First-principles data

Ti3VC2As2 (P3m1) | r²SCAN | main component Vzz of the EFG tensor at V: -0.97 ×10²¹ V/m² | ηQ(V): 0.00 | unsigned quadrupole coupling constant (QCC) of V: 1.22 MHz | highest nuclear quadrupole resonance frequency of vanadium: 0.261 MHz
MgCuAl (Imma) | r²SCAN | bare Drude plasma energy: 5.52 eV | minimum Drude plasma frequency over polarization directions: 5.43 eV | energy of the lowest-lying plasmon: 14.36 eV | localized surface plasmon resonance quality factor −ε1/ε2 at 633 nm: 0.59 | solar absorptance αs (opaque): 28 % | visible transmittance T_vis at a film thickness of 10 nm: 13 %
LiScSeS (R3m) | r²SCAN | enthalpy of formation: -1.92 eV/atom
Sc₆Al₂C (Fm3̄m) | r²SCAN | mean net atomic charge of Sc from Bader analysis: 1.31 e | mean net atomic charge of Al from Bader analysis: -2.34 e | mean net atomic charge of C from Bader analysis: -2.44 e
Mg3Zn3Al8 (Immm) | r²SCAN | volume-normalized absorption cross section of a small nanosphere in water (400–700 nm): 4.9 μm²/μm³ | volume-normalized absorption cross section of a small nanosphere in water (700–1350 nm): 2.2 μm²/μm³
Zn₅Ga₂ (I4/mmm) | r²SCAN | mean net atomic charge of Zn from Bader analysis: 0.01 e | mean net atomic charge of Ga from Bader analysis: -0.03 e
MnInGaO₄ (Imma) | r2SCAN+U | elastic tensor component C11: 259 GPa | elastic tensor component C12: 115 GPa | elastic tensor component C13: 129 GPa | elastic tensor component C22: 294 GPa | elastic tensor component C23: 145 GPa | elastic tensor component C33: 255 GPa
Sr₂CaWO₆ (C2/m) | HSE | calculated minimum direct band gap: 4.58 eV | calculated electronic band gap Eg with SOC included: 4.53 eV | calculated direct gap Eg,dir with spin-orbit coupling included: 4.56 eV [expt.: Sr2CaWO6 (P21/c): band gap 3.6 eV (powder, diffuse reflectance), optical gap 3.6 eV (at room temperature, from the onset of optical absorption)]
ZrTiO4 (P2/c) | r²SCAN | enthalpy of formation: -3.53 eV/atom [expt.: ZrTiO4 (alloy, Pbcn): formation enthalpy -2024 kJ/mol, or -3.497 eV/atom (298 K, oxide-melt solution calorimetry)]
BaLaAuTe3 (Pnma) | r2SCAN+rVV10 | effective mass of holes in the b direction: 0.24 m_0 | m*h,∥c: 0.92 m_0 | effective mass of holes in the a direction: 0.96 m_0
Mg₆SnO₈ (Fm3̄m) | r²SCAN | bandgap pressure coefficient αP: 43.5 meV/GPa | calculated change in band gap per unit volumetric strain: -6.05 eV | calculated volume deformation potential of the minimum direct band gap: -6.06 eV | inverse volume compressibility: 139 GPa
ZnGa₃Al (P1̄) | r²SCAN | elastic tensor component C44: 22.0 GPa | elastic tensor component C55: 21.9 GPa | elastic tensor component C66: 24.2 GPa | elastic tensor component C14: 2.6 GPa | elastic tensor component C15: -12.4 GPa | elastic tensor component C16: -10.6 GPa